Calculated properties

LDA run on cubic TiVMoCo (#216) finished: electronic density of states near the Fermi level (within about 0.2 eV) = 0.714 states/eV per atom
LDA run on monoclinic Ti3Te4 (#12), (110) surface plane, 7.1 Å film finished: workfunction = 4.62 eV
HSE06 run on tetragonal Ti2In5 (#127), (100) surface plane, 9.9 Å film (remark: doubtful: it includes the strain energy of another functional's geometry) finished: surface formation energy = 1.20 J m⁻²
PBEsol run on tetragonal Al2GeTe (#122) (remark: doubtful) finished: me* = 0.32 mₑ
r²SCAN run on orthorhombic Al8P5Sb3 (#38), neutral P_i defect, 32-atom cell, from the pure elements (remark: doubtful) finished: energy of formation = 2.74 eV
r²SCAN run on Au3Ge2 (P-1) finished: heat of formation = 0.11 eV/atom
r²SCAN run on orthorhombic Ti2Rh5Si (#55), neutral Si_Rh defect (next to 6 Rh, 2 Si and 4 Ti), 32-atom cell finished: average outward relaxation of the first-neighbor shell around the defect = -0.016 angstrom, largest host-atom relaxation distance = 0.171 angstrom
r2SCAN+rVV10 run on Al8Si (I4/mmm) finished: heat of formation = 0.06 eV/atom
TM run on monoclinic TaV2N (#12), (010) surface plane, 6.5 Å film (remark: doubtful: it includes the strain energy of another functional's geometry) finished: surface formation energy = 2.73 J m⁻²
r²SCAN run on chalcopyrite CdSnSb2, (110) surface plane, 18.4 Å film finished: calculated lowest direct band-gap energy E_dir = 0.494 eV
PBEsol run on orthorhombic Ag3PTe4 (#31), (100) surface plane, 8.6 Å film finished: calculated lowest direct band-gap energy E_dir = 1.061 eV
r2SCAN+D3(BJ)-ATM run on orthorhombic CsC (#62), P_C defect (6-fold site), 1 in 16 finished: total magnetization of the cell = 1 μB, maximum local spin moment = 0.254 μB
r2SCAN+D3(BJ) run on tetragonal Au2BrI (#101), atomically thin sheet, 1 layer (remark: doubtful) finished: ionization energy = 4.99 eV
r2SCAN+SOC run on tetragonal SrCuGa2Al (#119), (100) surface plane, 10.5 Å film finished: electronic density of states near the Fermi level (within about 0.2 eV) = 0.460 states/eV per atom
HSE06 run on trigonal lithium hexafluorohafnate (#162) finished: unit-cell edge length a = 4.986 angstrom, lattice parameter c = 4.649 angstrom [measured: a = 4.975, c = 4.645 Å (293 K, diffraction)]
optPBE-vdW run on Ti2Mn2NiRuAl2 (P-4m2) finished: electronic density of states near the Fermi level (within about 0.4 eV) = 0.954 states/eV per atom, spin polarization P close to the Fermi level = -43.32 %, maximum local spin moment = 2.385 μB